With GGA-PBEsol, we obtain for ordered Zr$_{0.5}$Ti$_{0.5}$Cu [P4mm, no. 99] (biaxially strained by -0.5% in the (001) plane) a calculated band gap of 0.00 eV.
With GGA-PBE, we obtain for C$_2$MoSi [P3m1, no. 156] a volume of 11.7 Å³/atom.
With LDA, we obtain for RuCoNi2Al4 [R-3m] (+0.8% biaxial strain in the (0001) plane) a net moment of 0.00 μB/atom.
With r²SCAN, we obtain for Sr2MgWO6 [I4/m] (+1% biaxial strain in the (001) plane) an energy relative to the unstrained cell of 1.905 meV/atom and a mean in-plane stress, positive in tension of 2.427 GPa.
With r²SCAN, we obtain for Fe$_4$MnV [P-6m2, no. 187] (remark: doubtful) a density of states within about 0.4 eV of the Fermi level of 0.712 states/eV per atom, a spin polarisation near the Fermi level of -12.14 % and a largest spin moment on one atom of 3.499 μB.
Calculations on Ca2MoCrO6 [P4/mmm] with PBE+U yield a lattice constant a of 3.960 Å and a lattice constant c of 7.721 Å.
With LDA, we obtain for Se (selenium) [P3$_1$21, no. 152] a shear modulus (Hill average) of 25.77 GPa, a Young's modulus (Hill average) of 63.61 GPa, an elastic constant C11 of 53.66 GPa, an elastic constant C12 of 15.57 GPa and an elastic constant C13 of 37.64 GPa. Experiment gives Se (amorphous) a Young's modulus of 10 GPa. Experiment gives Se (gray, P3121) a shear modulus of 6.46 GPa.
Calculations on BiLiPtRh [F-43m, no. 216] (pressure: 6 GPa) with WC yield a mean Fermi velocity of 3.022 10⁵ m/s.
Calculations on KMgN$_2$Y [P-4m2, no. 115] with LDA yield an elastic constant C13 of 8.38 GPa, an elastic constant C33 of 59.41 GPa, an elastic constant C44 of 2.97 GPa and a Poisson's ratio (Hill average) of 0.312.
Calculations on Mn2CuCoGe2 [P-6m2] with GGA-PBEsol yield a density of states within about 0.2 eV of the Fermi level of 0.724 states/eV per atom, a spin polarisation near the Fermi level of -14.27 % and a largest spin moment on one atom of 2.816 μB.
Calculations on HfO$_5$W [I4mm, no. 107] with LDA (remark: doubtful) yield a hole mass (harmonic mean over directions) of 1.548 m_e.
With GGA-PBEsol, we obtain for Hf2Nb2CrN5 [I4/mmm] (+1.2% biaxial strain in the (001) plane) a density of states within about 0.2 eV of the Fermi level of 0.432 states/eV per atom, a spin polarisation near the Fermi level of 6.82 %, a largest spin moment on one atom of 2.464 μB, an energy relative to the unstrained cell of 5.456 meV/atom and a mean in-plane stress, positive in tension of 6.942 GPa.
Calculations on WMo3S8 [Imm2] (-1.5% biaxial strain in the (010) plane) with MACE-MPA-0+D3(BJ) (machine-learned potential) yield an energy relative to the unstrained cell of 9.475 meV/atom and a mean in-plane stress, positive in tension of -5.864 GPa.
Calculations on EuPdPtAs2 [P4/nmm] (-1.5% biaxial strain in the (001) plane) with SevenNet-0 (machine-learned potential) yield a volume of 19.9 Å³/atom.
With SevenNet-0 (machine-learned potential), we obtain for As$_2$BaCuRu [I-4m2, no. 119] (+1% [001] uniaxial strain) a volume of 21.7 Å³/atom.
Calculations on MnP-type nickel monosilicide (biaxially strained by +1% in the (001) plane) with GGA-PBE yield a lattice constant a of 5.249 Å, a lattice constant b of 3.372 Å, a lattice constant c of 5.588 Å, a density of 5.828 g/cm³, a mean distance to the nearest neighbour of 2.296 Å and a shortest distance from Ni to its first shell of neighbours of 2.296 Å. Experimentally, NiSi (Pnma) has a = 5.182, b = 3.334, c = 5.619 Å (powder X-ray diffraction, on the paper's own axes). Experimentally, unstrained NiSi (B31 (MnP type), Pnma) has a density of 5.86 g/cm³.
Calculations on MnVZn$_6$ [P4/mmm, no. 123] (biaxially strained by -0.8% in the (001) plane) with GGA-PBEsol (remark: doubtful) yield a lattice constant a of 3.742 Å, a lattice constant c of 7.438 Å, a density of 7.942 g/cm³, a mean distance to the nearest neighbour of 2.626 Å, a shortest distance from Mn to its first shell of neighbours of 2.620 Å and a longest distance from Mn to its first shell of neighbours of 2.646 Å.
Calculations on ordered Si$_{0.5}$Ge$_{0.5}$ [R-3m, no. 166] (biaxially strained by -2% in the (0001) plane) with SevenNet-l3i5 (machine-learned potential) yield a lowest optical phonon at the zone centre (negative if imaginary) of 99.80 cm⁻¹.
Calculations on GePdW [P4/nmm, no. 129] with rev-vdW-DF2 yield a volume of 16.4 Å³/atom.
With HSE06@PBE, we obtain for talmessite (As$_2$Ca$_2$H$_4$MgO$_{10}$) a calculated band gap of 5.96 eV.
Calculations on TiPtS2Se2 [P2/m] with PBE+D3(BJ) yield a bulk modulus of 42 GPa.
Calculations on CsCl-type MnV with TPSS yield a mean Fermi velocity of 5.533 10⁵ m/s.
With r²SCAN, we obtain for Ca2WTeO8 [I-4] (-2% biaxial strain in the (100) plane) a volume of 12.8 Å³/atom.
With GGA-PBEsol, we obtain for LiTaO$_3$ (lithium tantalate) [R-3c, no. 167] (remark: doubtful) a mean electron mass of 0.62 m_e.